Simulation summary

1. TlGeP [P3m1], on the lattice of AlGeP: r²SCAN calculated minimum direct energy gap 0.388 eV
2. KLaPbSeTe2 [#63], at the lattice parameters of PbLaAgSeTe2: DSH+SOC calculated minimum direct energy gap 1.242 eV
3. GaAl2N3 [P3m1]: DD-r2SCANH calculated minimum direct energy gap 5.033 eV [measured: GaAl2N3 (alloy, P63mc): band gap = 4.87 eV (film, optical transmittance and reflectance)]
4. AuInLiY [#216]: SCAN calculated minimum direct energy gap 1.265 eV
5. Cl6CsNa2Rh [#148], under an applied pressure of 6 GPa: MN12-SX calculated minimum direct energy gap 4.372 eV
6. Ba2H4Pt [#139], at the lattice parameters of Sr2PtH4: HSE calculated minimum direct energy gap 2.624 eV
7. Hg2Zn3S4Se [Imm2], on the lattice of Cd2Zn3S4Se: r²SCAN calculated minimum direct energy gap 0.931 eV
8. Cl2Cs3F [#164]: HSE calculated minimum direct energy gap 6.296 eV
9. BiCs2PSr2 [#99], -1.5% biaxial strain parallel to (100): HSE12 calculated minimum direct energy gap 1.760 eV
10. HZO [#119]: WC calculated minimum direct energy gap 4.210 eV
11. B2PSb [#160], +4.5% biaxial strain parallel to (11-20): HSE calculated minimum direct energy gap 1.536 eV
12. ZnInPS [R3m]: HSE calculated minimum direct energy gap 1.701 eV
13. Cu2HgS4Si [#7]: HSE12s calculated minimum direct energy gap 2.231 eV, directionally averaged hole effective mass (harmonic mean) 0.625 m_e
14. BeHgTe3Zn [#44]: TASK calculated minimum direct energy gap 1.778 eV
15. CaGaN3Sr2 [#123]: r2SCANh calculated minimum direct energy gap 0.431 eV
16. Ga3InSeTe3 [#156], -0.75% biaxial strain parallel to (0001): r2SCAN+D3(BJ) calculated minimum direct energy gap 1.139 eV
17. barium trisulfide [#63]: M06-2X calculated minimum direct energy gap 3.942 eV [measured: BaS3 (P-421m): optical gap = 2.6 eV (give or take 0.1, at room temperature, from a Tauc plot of transmittance, on a polycrystalline film)]
18. aluminum niobate [#109], [001], [100] shear strain component = +1.5%: TM calculated minimum direct energy gap 2.185 eV
19. AsRhTi [#216], uniaxially strained by -1% along [111]: HSE calculated minimum direct energy gap 2.491 eV, strain-induced change in total energy 1.302 meV/atom, applied uniaxial stress (σ > 0 for tension) -2.171 GPa
20. B3InP2Sb2 [#115]: HSE calculated minimum direct energy gap 0.531 eV
21. F4RbY [#123]: HSE calculated minimum direct energy gap 8.675 eV
22. ZrS2 [R-3m], +2% biaxial strain in the (0001) plane: PBE0 calculated minimum direct energy gap 2.958 eV
23. CsFr2I6K3 [#12]: HSEsol+SOC calculated minimum direct energy gap 4.184 eV
24. K4NiP2S8 [#2]: GW (G0W0@r2SCAN) calculated minimum direct energy gap 2.961 eV
25. CdMgTe4Zn2 [#111]: HSE calculated minimum direct energy gap 2.137 eV
26. Se3Te2Zn5 [#44]: GGA-PBEsol calculated minimum direct energy gap 0.976 eV
27. InIrLiTa [#216]: r2SCAN50 calculated minimum direct energy gap 4.051 eV
28. Rb2SnCd2Te4 [C2/m], on the lattice of Rb2SnZn2Te4: HSEsol calculated minimum direct energy gap 1.613 eV
29. Ca2NSbSr [#123]: GLLB-SC calculated minimum direct energy gap 1.569 eV
30. 9R-BaRuO3 [R-3m], +1.6% uniaxial strain along [0001], other dimensions held: HSE12s+SOC (remark: doubtful) calculated minimum direct energy gap 0.216 eV
31. NOP [#9]: B1WC calculated minimum direct energy gap 7.110 eV
32. Pb2Zn2S3Se [R3m]: HSE calculated minimum direct energy gap 1.847 eV, directionally averaged hole effective mass (harmonic mean) 0.744 m_e